Calculated properties

At the r²SCAN level, Nb (Im-3m) (-1% uniaxial strain along [001]) shows a volume per atom of 18 Å³ per atom. In experiments on unstrained Nb (Im-3m), the volume is 18.56 Å³/atom (diffraction).
At the PBEsol+D3 level, C2H6Cl2SO (P21, #4) (under an applied pressure of 6 GPa) shows a volume per atom of 9 Å³ per atom.
According to GGA-PBEsol, AuCu3-type Tl3Y (Pm-3m, #221) has a volume per atom of 26 Å³ per atom. Experimentally, it has a volume of 25.71 Å³/atom (diffraction).
At the r²SCAN level, Al2C3Zr5 (R-3m, #166) shows a volume per atom of 17 Å³ per atom.